Computed values

[r²SCAN] Cs2TcI6 (Fm-3m): formation enthalpy = -1.01 eV/atom
[PBE] SmZn5 (F-43m): formation enthalpy = -0.14 eV/atom
[r2SCAN+rVV10] Mn3Cr4As2Te6 (R-3m): formation enthalpy = -0.39 eV/atom
[r²SCAN] LiGeTaO5 (Cc): formation enthalpy = -2.51 eV/atom
[r²SCAN] LuPt2Sn2 (P63/mmc): formation enthalpy = -0.90 eV/atom
[r2SCAN0] seifertite (SiO2): formation enthalpy = -2.90 eV/atom [expt.: SiO2 (phase not stated): formation enthalpy -911 kJ/mol]
[r²SCAN] Gd3Pd6Si4 (Cmmm): formation enthalpy = -0.92 eV/atom
[rev-vdW-DF2] PbSnBr4 (P21): formation enthalpy = -0.85 eV/atom
[r2SCAN+rVV10] K2CuRhBr6 (R-3), no spin: formation enthalpy = -1.06 eV/atom
[r2SCAN+rVV10] RhSbO4 (I41md): formation enthalpy = -1.36 eV/atom
[r²SCAN] CuSiAsSe (Pmn21): formation enthalpy = -0.25 eV/atom
[r2SCAN+rVV10] BaBi3 (Pm-3m): formation enthalpy = -0.56 eV/atom
[r²SCAN] UB4 (P4/mbm): formation enthalpy = -0.56 eV/atom [expt.: formation enthalpy -245.6 kJ/mol (298 K)]
[r²SCAN] LuMg2TaN4 (C2/c): formation enthalpy = -1.48 eV/atom
[r²SCAN] Sr2Ir2GeAs (P21): formation enthalpy = -0.78 eV/atom
[PBEsol] LaAl2Ge2 (P-3m1): formation enthalpy = -0.49 eV/atom
[r2SCAN+U] Na3FePtO5 (C2/m): formation enthalpy = -1.51 eV/atom
[r²SCAN] Ba4Fe3CrO8 (P4/mmm): formation enthalpy = -2.20 eV/atom
[r2SCAN+rVV10] BaV2O6 (C2/m): formation enthalpy = -2.80 eV/atom [expt.: BaV2O6 (C222): formation enthalpy -2282 kJ/mol (298 K)]
[r2SCAN+U] K2GeV3O10 (Pna21): formation enthalpy = -2.31 eV/atom
[r²SCAN] Mg5PbBi2 (R-3m): formation enthalpy = -0.26 eV/atom
[PBE] SmRu2SiP (I4mm): formation enthalpy = -1.01 eV/atom
[r2SCAN+rVV10] Mn7Ni2Bi8 (P-3m1): formation enthalpy = -0.02 eV/atom
[r²SCAN] SrS2O6 (P21/c): formation enthalpy = -1.92 eV/atom
[r2SCAN+rVV10] YAsS (Pnma): formation enthalpy = -1.84 eV/atom
[r²SCAN] TiNbO2 (P4mm): formation enthalpy = -2.46 eV/atom
[r2SCANh] chalcopyrite ZnSiP2: formation enthalpy = -0.42 eV/atom [expt.: formation enthalpy -123.9 kJ/mol]
[r2SCAN+rVV10] Li4Ag2Ga (Pmma): formation enthalpy = -0.14 eV/atom
[r²SCAN] LaZrGe (I4/mmm): formation enthalpy = -0.75 eV/atom
[r2SCAN+rVV10] Cs6OTeBr2 (R3): formation enthalpy = -1.46 eV/atom
[r²SCAN] LiAlO2 (P63mc): formation enthalpy = -2.93 eV/atom [expt.: LiAlO2 (P41212): formation enthalpy -1190 kJ/mol (298 K, Kubaschewski's thermochemical tables)]
[r²SCAN] MgMnAu2 (Fm-3m): formation enthalpy = -0.46 eV/atom